First-principles data

| Compound | Symmetry | Method | Formation energy from the elements [eV/atom] | experiment |
|---|---|---|---|---|
| TlZn(CN)₃ | R-3c | r²SCAN | 0.3 | - |
| InBi₄F | P-3m1 | r2SCAN+rVV10 | -0.6 | - |
| CuPSe | Cc | r²SCAN | -0.2 | - |
| NaGa₂Al₂ | I4/mmm | r²SCAN | -0.2 | - |
| BeGeN₂ | I-42d | r²SCAN | -0.8 | - |
| CsTlCO₃ | P3m1 | r²SCAN | -1.5 | - |
| PbFCl-type ZrOS | - | r2SCAN+rVV10 | -2.8 | - |
| SrZn₂As₂ | P-3m1 | HSE | -0.8 | - |
| LuSi | Cmcm | r²SCAN | -0.8 | - |
| NaW₃O₉ | Cmmm | r2SCAN+rVV10 | -2.4 | - |
| CuTiS₂ | Pm | r2SCAN+rVV10 | -1.1 | - |
| GeBrCl | Pmn21 | optB86b-vdW | -0.7 | - |
| Nd2CuO4-type La₂PdO₄ | - | r²SCAN | -2.8 | - |
| Li2Cu2CoO5 | C2/m | GGA-PBEsol | -1.2 | - |
| KNaTiO3 | Cmcm | r2SCAN+rVV10 | -2.7 | - |
| KBaInBr₄ | Cc | r2SCAN+rVV10 | -1.9 | - |
| GeB₂O₅ | Pna2₁ | r²SCAN | -2.2 | - |
| YbAu | Pm-3m | r²SCAN | -0.9 | - |
| MgPt₇ | Fm-3m | r²SCAN | -0.3 | formation enthalpy = -211.2 kJ/mol (powder, 298 K, solution calorimetry in liquid tin) |
| LiLuNi₂B₈ | Amm2 | r²SCAN | -0.4 | - |
| YScTe₃ | R3m | optB86b-vdW | -1.3 | - |
| HfZrGeBr₂ | P3m1 | r2SCAN+rVV10 | -1.2 | - |
| BaI₄ | P2₁/c | r2SCAN+rVV10 | -1.2 | - |
| BiTiSbO₆ | P-31c | r²SCAN | -2.1 | - |
| TiP-type ZrP | - | r²SCAN | -1.6 | - |
| Y₄PtGa₁₂ | Im-3m | r²SCAN | -0.7 | - |
| TlRh3Te2 | P6/mmm | r²SCAN | -0.1 | - |
| PdBrF | P2/c | optB86b-vdW | -0.7 | - |
| Sc3B2N3 | Cmmm | r²SCAN | -1.7 | - |
| Pb₂(BO₃)F | P3m1 | GGA-PBEsol | -1.9 | - |
| Pb₂(HF₂)(PF₆)F₂ | P-1 | r2SCAN+rVV10 | -2.6 | - |
| TlSbO₃ | R-3 | optB86b-vdW | -1.3 | - |